At the DFT-HSE06 level, Cs₂NaNF₆ [Fm3̄m, #225] (at 9 GPa) shows a calculated band gap of 4.31 eV. Experimentally, unstrained NaC9H7O7 (P-1) has a volume of 10.08 Å³/atom (296 K, diffraction). According to DFT-r2SCAN, NaC9H7O7 [P-1] (-0.5% uniaxial strain along [001]) has a volume of 10.0 Å³/atom. At the DFT-r2SCAN level, MgPb3Se2Te2 [Cmmm] shows a volume of 30.1 Å³/atom. According to DFT-PBEsol, GaAl₂BAs₄ [Imm2, #44] has a formation energy of 0.14 eV/atom. At the HSE12 level, Al₂Ga₂SSe₅ [P3̄m1, #164] (remark: doubtful) shows a calculated band gap of 0.57 eV. According to DFT-PBEsol, Mn2RuAuSb2 [P-4m2] (+3% uniaxial strain along [110]) has a lattice constant a of 4.335 Å, a lattice constant c of 6.196 Å, a density of 9.297 g/cm³, a mean distance to the nearest neighbour of 2.626 Å, a shortest distance from Sb to its first shell of neighbours of 2.599 Å and a longest distance from Sb to its first shell of neighbours of 3.275 Å. According to DFT (LDA), B₄As₃N [P4̄3m, #215] has a shear modulus (Hill average) of 155.8 GPa, a Young's modulus (Hill average) of 362.5 GPa, an elastic constant C11 of 347.1 GPa, an elastic constant C12 of 95.92 GPa and an elastic constant C44 of 179.9 GPa. At the DFT (LDA) level, GaBN2 [Aem2] (on the lattice of AlBN2) shows a mean electron effective mass of 0.68 m_e. According to OFR2, Cu₄Ni₂SiGeO₁₀ [Cm, #8] has a density of states within about 0.4 eV of the Fermi level of 0.292 states/eV per atom, a spin polarisation near the Fermi level of 5.53 % and a largest spin moment on one atom of 1.597 μB. At the MACE-MPA-0 (machine-learned potential) level, Mo₃Ru₄Co [Cmm2, #35] (remark: without LO-TO splitting) shows a highest zone-center phonon frequency of 184 cm-1. According to r²SCAN+D3(BJ), WTa₂S₄Se₂ [P6̄m2, #187] (-1.5% (0001) biaxial strain) has a volume of 19.8 Å³/atom. At the PET-MAD-S 1.6 (machine-learned potential) level, Ga₃BNAs₃ [Cm, #8] shows a formation energy of -0.13 eV/atom.